Calculated properties

| Formula | Symmetry | Method | Result | measured |
|---|---|---|---|---|
| ZnSb2 | P43212, tetragonal | r2SCAN+rVV10 | volume 26.8 Å³/atom | - |
| CaGaN | P4/nmm | phonons alone in r2SCAN, at 300 K | mean free path of electrons at 300 K in r2SCAN 17.9 nm | - |
| ilmenite CdTiO3 | R-3 | the Bethe-Salpeter equation (on r2SCAN's bands, from G0W0's gap) | computed photon energy of the first bright exciton (counted from G0W0's gap) 4.43 eV | - |
| Ba2AlNbO6 | Fm-3m, cubic | DFT (r2SCAN) | depth of absorption at 30.4 nm by TDDFT 16.7 nm; depth of absorption at 58.4 nm by TDDFT 4.4 nm; reflectance at 30.4 nm by TDDFT 1.46 %; reflectance at 58.4 nm by TDDFT 18.6 % | - |
| TaO(PO4) | P21/c, monoclinic | DFT (r2SCAN) | volume 12.7 Å³/atom | volume = 14.08 Å³/atom (diffraction) |
| Rb2OsRe2O12 | I41/a | DFT (r2SCAN) | electronic permittivity 2.44; lowest optical vibration at Γ 14 cm⁻¹; highest vibration at Γ, with the longitudinal shift 1024 cm⁻¹ | - |
| GeS | C2/m, monoclinic | r2SCAN+D4 | magnetic moment 0.00 μB/atom | - |
| KTl3 | P63/mmc, hexagonal | DFT (r2SCAN) | density 7.86 g/cm³; energy above competing phases 28 meV/atom; cohesive energy 1.89 eV/atom; states at Fermi level 0.49 per eV per atom | - |